WC run on Co2LaP2 in I4/mmm, in the LaCo2B2 lattice finished: electronic DOS in a window of about ±0.2 eV centered on the Fermi energy = 0.860 states/eV per atom, largest local spin magnetic moment μ_spin = 0.000 μB [observed: unstrained Co2LaP2 (tetragonal, I4/mmm): ordered moment 0.4 μB (for Co)]
PET-OMat-S (machine-learned potential) run on FePd in P-6m2 finished: single-crystal elastic constant C44 = 55.60 GPa, polycrystalline Poisson's ratio ν (Hill average) = 0.334, polycrystalline longitudinal elastic wave velocity v_l = 4.986 km s⁻¹, polycrystalline transverse sound velocity = 2.487 km s⁻¹, θ_D from the mean sound velocity = 345.9 K